With LDA, we obtain for monoclinic WMoS2Se2 [Cm] (+1.2% [010]/[001] shear strain) a computed energy band gap of 0.69 eV. As measured, WMoS2Se2 (alloy, P63/mmc) has an optical gap of 1.74 eV (nanostructure, UV-Vis absorbance). With LDA, we obtain for monoclinic YLuSi2O7 [C2] (+0.8% [001] uniaxial strain) a computed energy band gap of 4.62 eV. Calculations on monoclinic W3MoTe8 [Pm] with vdW-DF-cx yield an average DOS within approximately ±0.4 eV of the Fermi level of 0.296 states/eV per atom. Calculations on monoclinic In3Ga5N8 [Pm] (+1.5% (001) biaxial strain) with MACE-MPA-0 (machine-learned potential) yield an atomic volume of 13.4 Å³/atom.